{"formula": "Ca3Nb2O8", "sg": "R-3m", "xc": "MACE-MPA-0 (machine-learned potential)", "remark": "doubtful: the cell is unstable against strain in DFT", "single-crystal elastic constant C11 [GPa]": 114.5, "single-crystal elastic constant C12 [GPa]": 65.60, "single-crystal elastic constant C13 [GPa]": 70.42, "single-crystal elastic constant C33 [GPa]": 228.9, "single-crystal elastic constant C44 [GPa]": -90.03}
{"formula": "cubic CsMgCl3 (cesium magnesium chloride)", "sg": "Pm-3m", "case": "cell parameters taken from CsCdCl3", "xc": "DFT (r2SCAN)", "calculated band gap [eV]": 4.39, "expt.": "unstrained CsMgCl3 (P63/mmc): band gap = 8.5 eV"}
{"formula": "rhombohedral RaPdI6", "sg": "R-3m", "xc": "DFT (r2SCAN)", "calculated band gap [eV]": 0.00}
{"formula": "rhombohedral GeSc2STe3", "sg": "R3m", "case": "+1% biaxial strain parallel to (0001), zero out-of-plane strain", "xc": "hybrid DFT (HSE06)", "density of states within about 0.2 eV of the Fermi energy [states/eV per atom]": 0.208}
{"formula": "Ca2Pb", "sg": "Fm-3m", "xc": "optB86b-vdW", "calculated band gap [eV]": 0.62, "expt.": "Ca2Pb (PbCl2 type, Pnma): band gap = 0.46 eV"}
{"formula": "rhombohedral La2Rh3Ge", "sg": "R-3m", "xc": "DFT-PBEsol", "enthalpy of formation [eV atom⁻¹]": -0.84}
{"formula": "Cs4AuHCl2", "sg": "P2/m", "xc": "optB86b-vdW", "remark": "doubtful: it includes the strain energy of another functional's geometry", "enthalpy of formation [eV atom⁻¹]": -1.20}
{"formula": "cubic Zr3GaC", "sg": "Pm-3m", "xc": "DFT-PBEsol", "lowest zone-center optical phonon frequency (negative if imaginary) [cm⁻¹]": 120.0}
{"formula": "rhombohedral Pb3SnS4", "sg": "R-3m", "xc": "hybrid DFT (HSE06)", "enthalpy of formation [eV atom⁻¹]": -0.51}
{"formula": "rhombohedral ordered Sr0.5Ba0.5Br", "sg": "R-3m", "xc": "hybrid DFT (HSE06)", "lowest zone-center optical phonon frequency (negative if imaginary) [cm⁻¹]": 28.47}
{"formula": "CdSn4S5", "sg": "I4", "xc": "SevenNet-l3i5 (machine-learned potential)", "remark": "without LO-TO splitting", "highest-frequency Γ mode without LO–TO splitting [cm⁻¹]": 213}
{"formula": "monoclinic Ba2PbSnSe3S", "sg": "Pm", "xc": "DFT-PBEsol", "cell length a [angstrom]": 7.647, "b [angstrom]": 4.409, "lattice constant c [angstrom]": 7.725, "ρ [g/cm³]": 5.886, "mean nearest-neighbour (NN) spacing [angstrom]": 2.999, "β (conventional cell) [deg]": 109.6}
{"formula": "AgLiTe", "sg": "Pnma", "case": "on the lattice of NaLiTe", "xc": "DFT (r2SCAN)", "calculated smallest valence-to-conduction band gap at the same k-point [eV]": 1.215}
{"formula": "BaSrLaRuO6", "sg": "R3", "case": "-1.5% uniaxial strain along [11-20]", "xc": "DFT (r2SCAN)", "remark": "not the ground state", "cell volume per atom [A^3/atom]": 15.2}
{"formula": "SnGe2STe2", "sg": "P3m1", "xc": "PET-OMAD-S (machine-learned potential)", "bulk modulus K [GPa]": 40}
{"formula": "rhombohedral KYSSe", "sg": "R3m", "xc": "revPBE0", "calculated band gap [eV]": 3.75}
{"formula": "tetragonal Rh2ZnIn", "sg": "P4/mmm", "case": "(110) biaxial strain, ε = +2%", "xc": "DFT-PBEsol", "remark": "without LO-TO splitting", "highest-frequency Γ mode without LO–TO splitting [cm⁻¹]": 215}
{"formula": "tetragonal V2AgCu", "sg": "P4mm", "xc": "MS2", "calculated band gap [eV]": 0.00}
{"formula": "rock-salt PbSe", "sg": "Fm-3m", "case": "+1.8% shear strain between [001] and [110]", "xc": "hybrid DFT (HSE06)", "remark": "without LO-TO splitting", "highest-frequency Γ mode without LO–TO splitting [cm⁻¹]": 35, "expt.": "unstrained PbSe (Fm-3m): zone-centre TO phonon = 44 cm⁻¹ (300 K)"}
{"formula": "orthorhombic Sr2Sb2O7 (strontium pyroantimonate)", "sg": "Imma", "case": "(001) biaxial strain, ε = -0.8%", "xc": "r2SCAN+D4", "mean electronic dielectric constant ε_∞": 3.673, "zero-frequency electronic refractive index (directional average)": 1.917}
{"formula": "cubic Nb6GePt", "sg": "Pm-3", "xc": "hybrid DFT (HSE06)", "enthalpy of formation [eV atom⁻¹]": -0.40}
{"formula": "orthorhombic Mn2N (dimanganese nitride)", "sg": "Pnnm", "xc": "hybrid DFT (HSE06)", "remark": "doubtful: it relaxed to a cell whose proportions differ from the given one's by over 8%", "cell volume per atom [A^3/atom]": 13.6}
{"formula": "cubic LiZrRhSn", "sg": "F-43m", "xc": "HSE12s", "calculated band gap [eV]": 1.61}
{"formula": "hexagonal Zr3Ti3Ge2As", "sg": "P-62m", "case": "(0001) biaxial strain, ε = +1%", "xc": "DFT-PBEsol", "density of states within about 0.2 eV of the Fermi energy [states/eV per atom]": 0.379, "E_strained − E_unstrained [meV/atom]": 2.416, "half-trace of the in-plane stress tensor (compression negative) [GPa]": 2.323}
{"formula": "cubic Sn6SiO8", "sg": "F-43m", "xc": "DFT (r2SCAN)", "cell length a [angstrom]": 10.36, "ρ [g/cm³]": 5.190, "mean nearest-neighbour (NN) spacing [angstrom]": 1.938, "minimum first-shell distance around O [angstrom]": 1.651, "longest O bond length in the first coordination shell [angstrom]": 2.081}
{"formula": "monoclinic LuScSi2O7", "sg": "C2", "xc": "DFT-PBEsol", "electron band mass [m_e]": 2.03}
{"formula": "orthorhombic InAlGa2P2Bi2", "sg": "Amm2", "xc": "DFT (r2SCAN)", "ρ [g/cm³]": 5.830, "mean nearest-neighbour (NN) spacing [angstrom]": 2.524, "cell length a [angstrom]": 4.242, "b [angstrom]": 8.412, "lattice constant c [angstrom]": 12.15, "mean bond length at the Ga site for 4-fold coordination [angstrom]": 2.575}
{"formula": "β-silicon nitride", "xc": "GFN1-xTB (tight binding)", "calculated band gap [eV]": 4.86, "expt.": "Si3N4 (Fd-3m): band gap = 5.05 eV"}
{"formula": "ScMgAu2", "sg": "P4/mmm", "xc": "PET-OMat-S (machine-learned potential)", "single-crystal elastic constant C44 [GPa]": 40.48, "ν_VRH": 0.339, "v_L (polycrystal) [km s⁻¹]": 3.523, "v_t (polycrystal) [km s⁻¹]": 1.739, "Debye temperature (elastic) [K]": 217.7}
{"formula": "orthorhombic In2Al2NP3", "sg": "Pmm2", "case": "uniaxial [010] strain of +3%", "xc": "hybrid DFT (HSE06)", "lowest zone-center optical phonon frequency (negative if imaginary) [cm⁻¹]": 73.82}
{"formula": "orthorhombic Hg2Mg2STe2Se", "sg": "Amm2", "xc": "DFT-PBEsol", "remark": "without LO-TO splitting", "highest-frequency Γ mode without LO–TO splitting [cm⁻¹]": 314}
{"formula": "trigonal SrMgCu2Cd2", "sg": "P-3m1", "xc": "r2SCAN-L", "enthalpy of formation [eV atom⁻¹]": -0.12}